Computed values

## Li2PtGa (F-43m, cubic)
linear response in PBEsol results
EPC constant λ: 0.41

## Li2HgSn (Fm-3m, cubic)
linear response in PBEsol results
EPC constant λ: 0.93

## Y2GeSi2 (Immm)
linear response in r²SCAN results
EPC constant λ: 0.34

## ScS (scandium monosulfide) (P63/mmc, hexagonal)
linear response in PBEsol results
EPC constant λ: 0.34
measured: ScS (rocksalt, Fm-3m): electron–phonon coupling constant = 0.61 (ceramic, by McMillan's formula, specific heat with McMillan formula)

## ZrNbAs (I4/mmm)
linear response in PBEsol results
EPC constant λ: 0.57

## ScNi (Pm-3m, cubic)
linear response in PBEsol results
EPC constant λ: 0.26

## TlSe (thallium monoselenide) (Fm-3m, cubic)
linear response in PBEsol results
EPC constant λ: 1.12

## BaPd2As4 (I4/mmm, tetragonal)
linear response in PBEsol results
EPC constant λ: 0.68

## Na2B3C3 (P-62m, hexagonal)
linear response in PBEsol results
EPC constant λ: 1.00

## MoGaB (Cmcm, orthorhombic)
linear response in PBEsol results
EPC constant λ: 0.25

## ordered Ba0.75Sr0.25Sn0.75Si0.25 (Amm2, orthorhombic)
linear response in PBEsol results
EPC constant λ: 0.24

## Ti3Nb3HgIn (R3, rhombohedral)
linear response in PBEsol results
EPC constant λ: 1.23

## Sr2ZnSi3 (Imm2, orthorhombic)
linear response in PBEsol results
EPC constant λ: 0.47

## BaCu2Ge2 (I4/mmm, tetragonal)
linear response in PBEsol results
EPC constant λ: 0.49

## Os2Pd2Be3 (I4/mmm, tetragonal)
linear response in PBEsol results
EPC constant λ: 0.32

## La4PtZn (Pmn21)
linear response in PBEsol results
EPC constant λ: 1.13

## Ba2Sr (Cmcm, orthorhombic)
linear response in PBEsol results
EPC constant λ: 0.23

## CaAcSb (I4/mmm, tetragonal)
linear response in PBEsol results
EPC constant λ: 0.27

## LiPb3 (Pm-3m, cubic)
linear response in PBEsol results
EPC constant λ: 1.07

## NaAl2Si2 (P-3m1)
linear response in PBEsol results
EPC constant λ: 0.45

## ScNb3In2C2 (P3m1)
linear response in PBEsol results
EPC constant λ: 0.17

## Mg3B4 (Immm, orthorhombic)
linear response in PBEsol results
EPC constant λ: 0.26

## Th3Be2Si3H (P-62m)
linear response in PBEsol results
EPC constant λ: 0.30

## PtAg4AlO2 (P-3m1)
linear response in PBEsol results
EPC constant λ: 0.16